- Pb2(CO3)(S2O3) in Pnma: DFT (r2SCAN) mean Bader charge (Pb) 1.51 e, mean Bader charge (C) 2.35 e, mean Bader charge (S) 1.34 e, mean Bader charge (O) -1.34 e
- C3H9Br2N in P2_1/c: r2SCAN+rVV10 volume 11.0 Å³ per atom; vs experiment: volume 11.78 Å³/atom (296 K, diffraction)
- CuAg14Au in Amm2: DFT (r2SCAN) mean Bader basin volume (Cu) 13.6 Å³, mean Bader basin volume (Ag) 17.0 Å³, mean Bader basin volume (Au) 19.9 Å³
- FeSnF6 in P-1: r2SCAN+U elastic constant (C11) 45.2 GPa, elastic constant (C12) -6.5 GPa, elastic constant (C13) 21.0 GPa, elastic constant (C22) 43.9 GPa, elastic constant (C23) 26.6 GPa, elastic constant (C33) 75.4 GPa
- ordered RbMg0.5Cd0.5As in P-4m2: DFT (r2SCAN) r2SCAN gap without the coupling 0.98 eV
- SrYCoO4 in Cmcm: hybrid DFT (HSE06) calculated band gap 2.75 eV
- ordered W0.5Mo0.5 in P4/nmm: DFT (r2SCAN) unscreened plasma energy of free electrons 7.42 eV, lowest plasmon 10.79 eV, sunlight absorbed by an opaque piece 36 %, daylight through a 10 nm film 15 %, width of hyperbolic range 0.00 eV, mean interband ε2 from 800 to 2500 nm 22
- RbKGeI4 in I4mm: r2SCAN+rVV10 shifted to the HSE06 gap refractive index at long wavelengths 2.52, electronic permittivity 6.34, refractive index at 589 nm 2.81, birefringence at long wavelengths 0.561, birefringence at 589 nm 0.782, onset of direct absorption at 1 per μm 1.24 eV
- MgCdCo2F8 in Cmmm: r2SCAN+U shifted to the HSE06 gap refractive index at long wavelengths 1.51, electronic permittivity 2.28, refractive index at 589 nm 1.52, birefringence at long wavelengths 0.026, birefringence at 589 nm 0.027, Abbe number 69
- BaMg9Ag2 in I4_1/amd: DFT (r2SCAN) mean Bader charge (Ba) 1.10 e, mean Bader charge (Mg) 0.79 e, mean Bader charge (Ag) -4.11 e
- Pd5SnSe in P4/mmm: DFT (r2SCAN) interband ε2 (0.5 eV) 38, interband ε2 (0.75 eV) 26, interband ε2 (1 eV) 34, interband ε2 (1.25 eV) 27, interband ε2 (1.5 eV) 30, interband ε2 (2 eV) 18
- BaMg4Si3 in P4/mmm: DFT (r2SCAN) formation energy -0.34 eV per atom